DFT results

Compound & Symmetry & Case & Functional & Remark & Result & experiment \\
\hline
tetragonal AlAu$_2$Ti & P4/mmm & - & PBEsol+SOC & - & mean density of states in a window of roughly ±0.2 eV centred on E$_F$ 0.631 states/eV per atom; largest single-site spin moment (m$_{max}$) 0.701 μB; highest atom-resolved orbital moment m$_L$ in absolute value 0.016 μB & - \\
monoclinic ordered Al$_3$Te$_{3.5}$Se$_{0.5}$ & Pm & - & r²SCAN+D3(BJ) & doubtful: the average over energy may be far from the value at the Fermi level itself, and can even change the other way & mean density of states in a window of roughly ±0.4 eV centred on E$_F$ 0.179 states/eV per atom & - \\
L12 Pt$_3$V & - & - & RPA@PBEsol & doubtful: it includes the strain energy of another functional's geometry & formation energy -0.49 eV atom⁻¹ & Pt3V (I4/mmm): formation enthalpy -0.284 eV/atom (direct synthesis calorimetry at 1473 K) \\
monoclinic ordered WSe$_{1.25}$S$_{0.75}$ & Cm & - & rev-vdW-DF2 & - & directionally averaged hole effective mass (harmonic mean) 0.839 m0 & - \\
tetragonal Cu$_2$Ni$_5$Ti & I4/mmm & biaxial ε$_∥$ = +0.8%, (001) plane & r2SCAN meta-GGA & - & strain along the (001) plane normal -1.190 % & - \\
tetragonal O$_8$SiTi$_2$Zr & P422 & - & DFT (PBEsol) & - & cell volume per atom 9.5 Å3/atom & - \\
AlB5N5As & P-6m2 & - & HLE17 & - & directionally averaged hole effective mass (harmonic mean) 0.107 m0; 50th-percentile optical transition energy 3.524 eV & - \\
tetragonal BaHSe$_2$Y & P4/mmm & - & r2SCAN meta-GGA & - & directionally averaged hole effective mass (harmonic mean) 0.467 m0; Voigt–Reuss–Hill shear modulus 31.06 GPa; Hill Young's modulus E$_H$ 77.57 GPa; elastic modulus C$_{11}$ 130.8 GPa; elastic modulus C$_{12}$ 30.90 GPa & - \\
hexagonal tantalum(IV) telluride (TaTe$_2$) & P-6m2 & - & rev-vdW-DF2 & - & cell volume per atom 26.7 Å3/atom & TaTe2 (C2/m): volume 26.32 Å³/atom (diffraction) \\
Sc5Ag4In & P4/mmm & +0.75% biaxial strain in the (001) plane & SevenNet-l3i5 (machine-learned potential) & - & cell volume per atom 21.0 Å3/atom & - \\
tetragonal manganese distannide (MnSn$_2$) & I4/mcm & biaxial ε$_∥$ = +1.2%, (110) plane & mBEEF & - & magnetic moment 1.17 μB/atom & - \\
cubic In$_2$Pu & Fd-3m & - & DFT (PBEsol) & - & spin polarization P close to the Fermi level 81.62 %; Voigt–Reuss–Hill shear modulus 29.98 GPa; Hill Young's modulus E$_H$ 77.79 GPa; elastic modulus C$_{11}$ 107.7 GPa; elastic modulus C$_{12}$ 42.16 GPa; elastic modulus C$_{44}$ 28.24 GPa & - \\